Simulation summary

ZrAuGa in P63mc, (11-20) surface, 8.7 Å film by PET-OMat-S (machine-learned potential) → γ_surf 1.57 J/m2
monoclinic ClMoO4Sm in C2/m, substitutional N on the O site (site 1 of 3), 12.5% N-doped by DFT-PBEsol → a 10.36 Å, cell length b 7.377 Å, lattice constant c 6.864 Å, d_avg (doped site to nearest atom) 1.782 Å, lattice volume change on a per-atom basis -0.746 %
HgPo in Fm-3m by DFT-HSE06 → V/N 30.2 Å3/atom; vs measured: volume = 30.52 Å³/atom (diffraction)
4H-NbSe2 in P-6m2, substitutional Cl on the Se site (site 1 of 4), 1 of 24 replaced by r²SCAN+D3(BJ) → substitutional energy -0.99 eV
tetragonal BMg3N3 in P4/mmm, neutral vacant Mg site (4-fold site), 56-atom supercell by HISS (remark: doubtful) → calculated maximum gap around the Fermi energy 0.494 eV
monoclinic Ga2IrSc in P2_1/m, (001) surface plane, 14.4 Å thick by WC (remark: doubtful: it includes the strain energy of another functional's geometry) → γ_surf 1.30 J/m2
hexagonal GaTiZn in P6_3/mmc by DFT-r2SCAN → near-Fermi-level density of states (DOS, window half-width ≈ 0.2 eV) 0.373 states/eV per atom
orthorhombic Al3As2GaPSb in Amm2 by SCAN (remark: doubtful: the cell isn't fully relaxed) → average electron effective mass 0.25 mₑ
SrAg6In4 in P3, Tl substituting for In (11-fold site), 1 in 12 by r²SCAN+SOC → near-Fermi-level density of states (DOS, window half-width ≈ 0.4 eV) 0.373 states/eV per atom
monoclinic Al5GaS6 in Cm by DFT-r2SCAN → harmonic average of the effective mass of holes over crystal directions 1.158 mₑ
rock-salt InP in Fm-3m, Sc substituting for In, 1 in 16 by PET-OMat-S (machine-learned potential) → substitutional energy -2.32 eV
Ni3Cu2Al in P-3, neutral H interstitial, 36-atom cell, from the pure elements by r²SCAN+rVV10 → formation enthalpy -0.48 eV